Simulation summary

compound & space group & system & functional & remark & result & observed \\
\hline
Cd$_{3}$PbS$_{3}$Se & #156 & - & PBE & - & formation energy -0.6 eV/atom & - \\
BaCaCu$_{4}$O$_{4}$ (barium calcium copper oxide) & #119 & - & PBEsol & - & density 5.563 g/cm³; mean distance to the closest neighbouring atom 1.950 Å; unit-cell edge length a 5.527 Å; lattice constant c 9.684 Å; average distance from the Ca site to its 2 nearest neighbors 2.262 Å & - \\
CaPbHfTiO$_{6}$ & #82 & biaxial ε$_{∥}$ = -1%, (110) plane & PBE & - & cell volume per atom 13 Å^3/atom & - \\
AlNi$_{2}$Cu$_{2}$ intermetallic & #166 & - & PET-OMat-S (machine-learned potential) & - & isotropic shear modulus μ (Hill approximation) 56.70 GPa; E$_{VRH}$ 151.0 GPa; elastic stiffness constant C$_{11}$ 229.9 GPa; elastic stiffness constant C$_{12}$ 104.7 GPa; elastic stiffness constant C$_{13}$ 98.69 GPa; elastic stiffness constant C$_{33}$ 284.9 GPa & - \\
CsCdFeF$_{6}$ (cesium cadmium iron fluoride) & #74 & - & PBE+U & - & formation energy -2.8 eV/atom & - \\
TiWSi$_{4}$ (titanium tungsten silicide) & #38 & - & MACE-MPA-0 (machine-learned potential) & doubtful: it relaxed to a cell whose proportions differ from the given one's by over 8% & cell volume per atom 14 Å^3/atom & - \\
Na4BN2Cl & P4/mmm & on the lattice of Cu4BN2Cl & PET-MAD-S 1.6 (machine-learned potential) & - & lowest Γ-point phonon frequency excluding acoustic modes (imaginary reported as negative) 49.06 cm⁻¹ & - \\
Sr$_{2}$HfTiO$_{6}$ (strontium hafnium titanium oxide) & #38 & biaxial ε$_{∥}$ = +1%, (001) plane & PBEsol & - & electron effective mass 2.22 mₑ & - \\
Fe$_{3}$PtNi$_{2}$ intermetallic & #123 & lattice parameters set to Fe$_{3}$PtPd$_{2}$ values & PBEsol & - & magnetic moment per atom 1.7 μB/atom & - \\
Ga$_{4}$NAsSb$_{2}$ & #160 & - & LDA & - & formation energy 0.0 eV/atom & - \\
Be$_{2}$NiCdAl$_{2}$ intermetallic & #6 & at p = 12 GPa & PBE & - & unit-cell edge length a 5.118 Å; cell parameter along the b axis 5.194 Å; lattice constant c 6.183 Å; density 5.263 g/cm³; mean distance to the closest neighbouring atom 2.240 Å; average distance from the Cd site to its 12 nearest neighbors 2.731 Å & - \\
SiO2 & Cmce & - & rigid-ion Morse (force field) & - & cell volume per atom 18 Å^3/atom & SiO2 (P3221): volume 12.58 Å³/atom (298 K, diffraction) \\
Lu2Sc2Si3 & P-6m2 & - & PW91 & - & electronic DOS in a window of about ±0.2 eV centered on the Fermi energy 0.777 states/eV per atom & - \\
Hf$_{3}$ZrO$_{8}$ (hafnium zirconium oxide) & #115 & under biaxial strain of +2.4% in the (001) plane, other dimensions fixed & MS2 & - & electron effective mass 0.92 mₑ & - \\
BaCd$_{2}$Sb$_{2}$ (barium cadmium antimonide) & #164 & - & r2SCAN & without LO-TO splitting & top zone-centre optical mode 134 cm⁻¹ & - \\
InGaSb2 & Cm & - & PBE & - & electronic DOS in a window of about ±0.2 eV centered on the Fermi energy 0.414 states/eV per atom & - \\
Sb3Al3P5As & Pmm2 & - & WC & - & electronic DOS in a window of about ±0.4 eV centered on the Fermi energy 0.367 states/eV per atom & - \\
Ba3PbTa2O9 & P63/mmc & - & AM05 & - & hole effective mass m$_{h}$* harmonically averaged over directions 0.901 mₑ & - \\
HfTaSi$_{2}$ (hafnium tantalum silicide) & #166 & +1% strain applied along the [11$\bar{2}$0] axis & PBEsol & - & unit-cell edge length a 3.663 Å; lattice constant c 18.02 Å; density 9.822 g/cm³; mean distance to the closest neighbouring atom 2.579 Å; minimum first-shell coordination distance d$_{min}$ of Hf 2.636 Å; first-shell Hf bond distance (max.) 2.638 Å & - \\
GeBiSbTe4 & R-3m & +1% uniaxial strain along [1-100] & rVV10 & - & unit-cell edge length a 4.432 Å; lattice constant c 82.98 Å; density 6.495 g/cm³; mean distance to the closest neighbouring atom 3.074 Å; minimum first-shell coordination distance d$_{min}$ of Te 3.060 Å; first-shell Te bond distance (max.) 3.322 Å & - \\
PbGe$_{7}$ (lead germanide) & #156 & - & PBE & - & density 5.690 g/cm³; mean distance to the closest neighbouring atom 2.535 Å; unit-cell edge length a 4.169 Å; lattice constant c 13.88 Å; average distance from the Pb site to its 4 nearest neighbors 2.701 Å & - \\
HAlO$_{2}$ & - & two-dimensional crystal, in-plane uniaxial ε = +2.4%, ⊥ shortest lattice translation, other dimensions kept constant & PBE & - & E$_{vac}$ − E$_{CBM}$ 1.5 eV & - \\
Ge$_{2}$SbScTe$_{5}$ & #156 & - & rSCAN & - & calculated lowest direct bandgap 0.346 eV & - \\
rock-salt TiN & - & biaxial ε$_{∥}$ = -0.75%, (110) plane & PET-OMat-S (machine-learned potential) & - & lowest Γ-point phonon frequency excluding acoustic modes (imaginary reported as negative) 488.2 cm⁻¹ & - \\
Mg$_{2}$Zn$_{2}$S$_{3}$Se & #156 & biaxial ε$_{∥}$ = +1.6%, (0001) plane & PBEsol & - & lowest Γ-point phonon frequency excluding acoustic modes (imaginary reported as negative) 53.71 cm⁻¹; average high-frequency dielectric constant 5.295; zero-frequency electronic refractive index (directional average) 2.301 & - \\
In$_{3}$GaP$_{4}$ (indium gallium phosphide) & #8 & lattice parameters set to In$_{3}$GaAs$_{4}$ values & MACE-MPA-0 (machine-learned potential) & without LO-TO splitting & top zone-centre optical mode 295 cm⁻¹ & - \\
W$_{2}$MoSi$_{6}$ (tungsten molybdenum silicide) & #21 & biaxial ε$_{∥}$ = -0.5%, (010) plane & PBEsol & - & unit-cell edge length a 4.553 Å; cell parameter along the b axis 7.954 Å; lattice constant c 6.560 Å; density 8.836 g/cm³; mean distance to the closest neighbouring atom 2.544 Å; minimum first-shell coordination distance d$_{min}$ of Mo 2.552 Å & - \\
Mn$_{3}$GaN (manganese gallium nitride) & #221 & moments aligned ferromagnetically & SCAN & - & electronic DOS in a window of about ±0.4 eV centered on the Fermi energy 0.671 states/eV per atom; spin polarisation of the electronic states near the Fermi level -44.26 %; maximum local spin moment 2.938 μ_B & Mn3GaN (cubic, Pm-3m): ordered moment 2.34 μB (for Mn, 4.2 K) \\
ScAl$_{2}$As$_{3}$ (scandium aluminum arsenide) & #187 & lattice parameters set to ScAl$_{2}$P$_{3}$ values & PBEsol & - & electronic DOS in a window of about ±0.2 eV centered on the Fermi energy 0.234 states/eV per atom & - \\
cubic CoGe & - & - & PET-OMat-S (machine-learned potential) & without LO-TO splitting & top zone-centre optical mode 281 cm⁻¹ & - \\
Na$_{2}$ClBr & #166 & - & LDA & - & bulk modulus 29 GPa & - \\
akimotoite (MgSiO$_{3}$) & #148 & -2% strain applied along the [0001] axis & rigid-ion Morse (force field) & - & lowest Γ-point phonon frequency excluding acoustic modes (imaginary reported as negative) 205.3 cm⁻¹ & - \\